DFT results

β-Ag<sub>3</sub>O<sub>4</sub>V / DFT-r2SCAN / volume: 15.2 Å³ per atom; vs measured: Ag3O4V (C2/c): volume 14.55 Å³/atom (153 K, diffraction)
Ta-Nb-Mo compound Ta<sub>2</sub>Nb<sub>3</sub>Mo<sub>2</sub> (space group R-3m), (0001) surface plane / DFT-r2SCAN / surface energy: 2.80 J/m²
zirconium antimonide Zr<sub>2</sub>Sb (space group I4/mmm) / isotropic Eliashberg theory in r2SCAN / superconducting temperature by isotropic Eliashberg theory: 0.2 K
LuO<sub>3</sub>V perovskite / r2SCAN+U / calculated Kane energy of the transition across the least direct gap: 0.04 eV / calculated height of the onset of absorption above the band gap: 0.09 eV / birefringence at 589 nm: 0.340 / refractive index at 589 nm: 1.96
hafnium selenide HfSe<sub>2</sub> (space group P-3m1), temperature: 600, bands: hse06, carriers: electrons, doping: 19 / strained cells' levels (r2SCAN, without spin-orbit coupling) / electrons' deformation potential: 3.1 eV
BaGa<sub>2</sub>O<sub>3</sub>S(100) surface (space group Imm2) / DFT-r2SCAN / surface energy: 0.92 J/m²
magnesium beryllium selenide MgBe<sub>2</sub>Se<sub>3</sub> (space group Cc) / G0W0 from r2SCAN / electrons' onset of fast impact ionisation by G0W0: 8.77 eV / calculated band gap by G0W0, as the ionisation rates use it: 4.38 eV / holes' onset of fast impact ionisation by G0W0: 12.1 eV / lifetime of electrons 15 eV above the conduction bottom by G0W0: 0.69 fs
Ba3Al2Ge3 (space group Cmcm) / DFT-r2SCAN / shear modulus: 22 GPa / Young's modulus: 54 GPa
ZnO (space group P63mc), temperature: 300, grain: 20 / Boltzmann equation in PET-MAD, on a structure that the potential relaxed and DFT didn't / share of the lattice thermal conductivity that is tunnelling between modes at 300 K by the Boltzmann equation in a learned potential: 0.00 % / share of the heat-carrying phonons' scattering that is by four-phonon collisions at 300 K by the Boltzmann equation in a learned potential: 15.0 % / free path beyond which half of the heat is carried at 300 K by the Boltzmann equation in a learned potential: 127.1 nm / lattice thermal conductivity along a at 300 K by the Boltzmann equation in a learned potential: 49.41 W/(m K) / lattice thermal conductivity along b at 300 K by the Boltzmann equation in a learned potential: 49.41 W/(m K) / lattice thermal conductivity along c at 300 K by the Boltzmann equation in a learned potential: 62.43 W/(m K); vs measured: ZnO (wurtzite, P63mc): thermal conductivity 60 W/(m K) (in the basal plane), thermal conductivity 69 W/(m K) (along c)
Sc4Co3Ru (space group P4/mmm) / DFT-r2SCAN / shear modulus: 66 GPa / Young's modulus: 164 GPa
NaSi3BO8 (space group P-1) / DFT-r2SCAN / formation energy: -2.86 eV per atom
SnVO4 (space group I41md) / r2SCAN+U / magnetic moment: 0.00 μB per atom